DFT results

LAK gives YGaO3 (space group Imma) a calculated lowest direct bandgap of 4.973 eV. vdW-DF-cx gives Bi2Sn3Sb6 (space group R3m) (remark: doubtful: it includes the strain energy of another functional's geometry) an E_f of 0.0 eV atom⁻¹. DFT-r2SCAN gives Ba4Zr3TiO12 (space group P4/mmm) (at 2 GPa) a lattice parameter along the a axis of 4.150 angstrom, a c-axis length of 16.51 angstrom, a crystallographic density Dx of 6.206 g cm⁻³, an avg. NN distance rNN of 2.217 angstrom, a minimum first-shell coordination distance d_min of O of 1.926 angstrom and a first-shell O bond distance (max.) of 2.126 angstrom. DFT-HSE06 predicts that wurtzite ZnPo has a V/N of 32 Å³ per atom. Experimentally, ZnPo (F-43m) has a volume of 31.39 Å³/atom (diffraction). DFT-PBEsol predicts that Na2Ni3O4 (space group Immm) has a V/N of 10 Å³ per atom. evGW@r²SCAN gives K2RbAsF6 (space group Fm-3m) a threshold energy for strong absorption (10 per micrometer) of 7.729 eV, a reflectivity at 589 nm of 3.104 %, a refractive index at 589 nm of 1.428, an Im(ñ) at 589 nm of 0.000, a refractive index at 193 nm of 1.565 and an Im(ñ) at 193 nm of 0.000. PBEsol+DMFT gives Ta3NbW2Ag2 (space group Pmm2) a largest lasting magnetic moment of any d shell in the paramagnetic regime of 0.136 μB, a largest instantaneous d-shell magnetic moment of 1.753 μB and a quasiparticle mass renormalization of 1.025. vdW-DF3-opt1 gives Sn3Ga (space group Pm-3m) (in the unit cell of Cu3Ga) (remark: doubtful) a ⟨vF⟩ of 14.28 10⁵ m/s.